First-principles data

Formula & Space group & Method & Remark & Result & measured \\
\hline
CaEuFeNbO$_{6}$ & F$\bar{4}$3m, #216 & r2SCAN+U & - & abs(C$_{Q}$) for O 0.219 MHz; highest nuclear quadrupole resonance frequency of oxygen 0.065 MHz & - \\
La2PdCuAs2O2 & P-4m2 & r2SCAN meta-GGA & - & ratio of absorption cross-section to particle volume for a small sphere suspended in water at wavelengths of 400 to 700 nm 8.3 μm²/μm³; ratio of absorption cross-section to particle volume for a small sphere suspended in water at wavelengths of 700 to 1350 nm 16 μm²/μm³ & - \\
Zr6Co2Al & Immm & r2SCAN meta-GGA & - & plasma frequency 1.53 eV; rms band velocity at the Fermi level 1.51 ×10⁵ m/s; ρ$_{0λ}$ product 34.4 ×10⁻¹⁶ Ω m²; smallest intraband plasma frequency 1.43 eV; plasma frequency along the direction where it is highest 1.65 eV; best-axis ρλ 30.9 ×10⁻¹⁶ Ω m² & - \\
CrFe$_{2}$Ni & I$\bar{4}$m2, #119 & r2SCAN meta-GGA & - & K$_{0}$ 155 GPa & - \\
CdSb-type ZnSb & - & r2SCAN meta-GGA & - & B/G ratio 1.58; longitudinal sound velocity 4.01 km/s; transverse sound velocity 2.35 km/s; average sound speed v$_{avg}$ 2.61 km/s; T$_{Debye}$ 267 K; minimum lattice thermal conductivity 0.58 W/m·K & longitudinal speed of sound 4.088 km/s (polycrystal, 295 K, ultrasonic pulse-echo), transverse speed of sound 2.245 km/s (300 K, Hill average of the ultrasonic elastic constants of Balazyuk et al.), mean speed of sound 2.462 km/s (polycrystal, 295 K, Debye average of ultrasonic speeds), Debye temperature 225 K (orthorhombic, 80 K) \\
Cd4GeSe6 & Cc & r2SCAN+rVV10 shifted to the HSE06 gap & - & computed offset of the absorption onset above the band gap 0.19 eV; optical absorption edge at 10 μm⁻¹ (direct transitions only) 3.11 eV; α$_{direct}$ at λ = 589 nm 2.5 per μm; ideal PCE at 0.5 μm absorber thickness (direct transitions only) 23.3 % & - \\
Cs$_{2}$ZnZrS$_{4}$ & Fddd, #70 & r2SCAN+rVV10 & - & computed VBM–CBM gap 3.41 eV & - \\
C$_{12}$H$_{18}$Mn$_{3}$N$_{4}$O$_{18}$ & P$\bar{1}$, #2 & r2SCAN+U+rVV10 & - & bandgap pressure coefficient α$_{P}$ -189 meV/GPa; computed derivative of the band gap with respect to ln V 5.55 eV; computed slope of the minimum direct gap vs. ln(V/V$_{0}$) 4.56 eV; d ln M/d ln V 0.01; B 29.4 GPa & - \\
VWMo$_{2}$ & Fm$\bar{3}$m, #225 & r2SCAN meta-GGA & - & interband contribution to ε$_{2}$ at 0.5 eV 27; interband contribution to ε$_{2}$ at 0.75 eV 26; interband contribution to ε$_{2}$ at 1 eV 37; interband contribution to ε$_{2}$ at 1.25 eV 36; interband contribution to ε$_{2}$ at 1.5 eV 33; interband contribution to ε$_{2}$ at 2 eV 26 & - \\
KNaHgTe$_{2}$ & I$\bar{4}$m2, #119 & r2SCAN+rVV10 & - & formation energy relative to the convex hull 21 meV per atom; cohesive energy 2.36 eV per atom; ρ 5.28 g cm⁻³; formation energy with SOC -0.801 eV per atom & - \\
double perovskite Ca$_{3}$WO$_{6}$ & - & r2SCAN meta-GGA & - & elastic constant C$_{11}$ 221 GPa; elastic constant C$_{12}$ 100 GPa; elastic constant C$_{13}$ 76.2 GPa; elastic constant C$_{22}$ 247 GPa; elastic constant C$_{23}$ 75.0 GPa; elastic constant C$_{33}$ 220 GPa & - \\
TlCrTiCl$_{6}$ & C2/c, #15 & r2SCAN+U+rVV10 & - & Bader volume averaged over Tl sites 32.6 Å3; Bader volume averaged over Cr sites 11.6 Å3; Bader volume averaged over Ti sites 9.6 Å3; Bader volume averaged over Cl sites 30.8 Å3 & - \\
AgPtSbS3 & P212121 & r2SCAN meta-GGA & - & electron occupation of the 5p subshell per antimony atom 2.4; electron occupation of the 3p subshell per sulfur atom 4.6; S 3p-band center vs. VBM (occupied states) -3.73 eV & - \\
Pd$_{5}$Au & Cmmm, #65 & r2SCAN meta-GGA & metallic, and in good metals electrons carry most of the heat & B/G ratio 3.78; longitudinal sound velocity 4.28 km/s; transverse sound velocity 1.89 km/s; average sound speed v$_{avg}$ 2.13 km/s; T$_{Debye}$ 256 K; minimum lattice thermal conductivity 0.73 W/m·K & - \\
NaTlMgF$_{6}$ & P4$_{2}$nm, #102 & r2SCAN meta-GGA & - & formation energy relative to the convex hull 21 meV per atom; cohesive energy 3.97 eV per atom; ρ 5.01 g cm⁻³; formation energy with SOC -2.827 eV per atom & - \\
Cu$_{3}$GeCl$_{2}$F$_{6}$ & C2/m, #12 & r2SCAN+U & - & V$_{zz}$ at the Ge nucleus 1.17 ×10²¹ V/m²; (V$_{xx}$ − V$_{yy}$)/V$_{zz}$ at the Ge site 0.12; abs(C$_{Q}$) for Ge 5.54 MHz; highest nuclear quadrupole resonance frequency of germanium 0.922 MHz; V$_{zz}$ at the Cl nucleus 12.5 ×10²¹ V/m²; (V$_{xx}$ − V$_{yy}$)/V$_{zz}$ at the Cl site 0.51 & - \\